Calculated properties

alpha-quartz SiO2 (P3221), -1% biaxial strain in the (0001) plane | BKS (force field) (remark: without LO-TO splitting) | maximum zone-center phonon frequency (no LO-TO splitting): 1229 cm⁻¹; vs experiment: unstrained SiO2 (P3221): highest zone-centre phonon = 1157 cm⁻¹ (1.5 K, infrared reflectivity fit)
WHfN2 (#187), -0.8% uniaxial strain along [0001] | DFT-PBE | volume: 10.9 A^3/atom
AlIn2P2As (#156), +3% biaxial strain in the (0001) plane, other dimensions held | HSE06@PBE | calculated energy band gap: 1.03 eV
Y2La4O9 (#146), +1% biaxial strain in the (0001) plane, other dimensions held | DFT-PBEsol | mean NN distance: 2.336 Å | minimum distance from Y to its nearest neighbors: 2.219 Å | distance from Y to its farthest first-shell neighbor: 2.240 Å
BeFeNi2 (P4/mmm), +2.25% biaxial strain in the (001) plane | DFT-PBE | calculated energy band gap: 0.00 eV
BiAgPI (#160) | DFT-PBE (remark: doubtful: it includes the strain energy of another functional's geometry) | formation energy from the elements: -0.05 eV atom⁻¹
bcc Fe (Im-3m) | optB88-vdW | magnetic moment per atom: 2.20 μB per atom; vs experiment: saturation moment per atom = 2.2 μB (bulk)
TaBiBa2O6 (#25) | DFT-PBE | volume: 18.3 A^3/atom
Pb2ScKO6 (#38), at 12 GPa | PW91 | electronic density of states near the Fermi level (within about 0.2 eV): 0.043 states/eV per atom
WTa2GeSi4 (#25) | MACE-MPA-0 (machine-learned potential) | formation energy from the elements: 0.02 eV atom⁻¹
AlInO3 (#161), -0.5% biaxial strain in the (11-20) plane | DFT-PBEsol | reciprocal of the direction-averaged inverse hole effective mass: 2.738 m₀ | strain energy: 0.626 meV/atom | average in-plane normal stress (+ tensile, − compressive): -1.635 GPa
ZnNdSbO (#129), -0.75% biaxial strain in the (001) plane | DFT (LDA) | perpendicular strain ε_⊥ along the (001) normal: 0.846 %